Crystal; Symmetry; Case; Functional; Remark; Result; observed
Cd5Hg2STe6; Cm, No. 8; (001)-plane biaxial strain: +1.2%; LDA; doubtful: the gap is so narrow that the bands may be crossed or inverted; calculated smallest valence-to-conduction band gap at the same k-point 0.072 eV; -
ordered Ga2Se0.5Te2.5; Imm2, No. 44; -; PBEsol; -; heat of formation -0.2 eV/atom; -
C12H12Br4CuN2; P-1, No. 2; fixed C12H12Cl4CuN2 cell; r2SCAN+D3(BJ); -; "average nearest-neighbor distance ⟨d_NN⟩ 1.306 angstrom; Br-site bond length averaged over the 3 nearest neighbours 2.462 angstrom"; -
SnTe2; P63mc, No. 186; (0001)-plane biaxial strain: -3%; r2SCAN+rVV10; -; relative change in the (0001) interplanar spacing 5.556 %; -
SrTaB4; P6/mmm, No. 191; -; SOGGA; -; average volume per atom 11 Å^3/atom; -
K2SrCd2Te4; C2/m, No. 12; (010)-plane biaxial strain: -0.8%; PBEsol; -; average volume per atom 35 Å^3/atom; -
L12 Pd3Sn; -; (111)-plane biaxial strain: +3%; PET-OMAD-S (machine-learned potential); -; average volume per atom 16 Å^3/atom; unstrained Pd3Sn (Pm-3m): volume = 15.61 Å³/atom (diffraction)
CaCu2Se2; P-3m1; on the lattice of CaCu2S2; PBEsol; -; m_h* (harmonic average over directions) 0.267 m0; -
PbGeSi4N8; I-4; -; BEEF-vdW; without LO-TO splitting; maximum zone-center phonon frequency (no LO-TO splitting) 957 cm^-1; -
bcc Si; -; -; r²SCAN; -; average volume per atom 14 Å^3/atom; Si (Fd-3m): volume = 20.02 Å³/atom (300 K, diffraction)
In5Ga3Se7S; P3m1; at 2 GPa; HSE06+D3; -; calculated energy band gap 1.3 eV; -
ReW2S6; Cm, No. 8; -; vdW-DF; doubtful: it includes the strain energy of another functional's geometry; heat of formation -0.7 eV/atom; -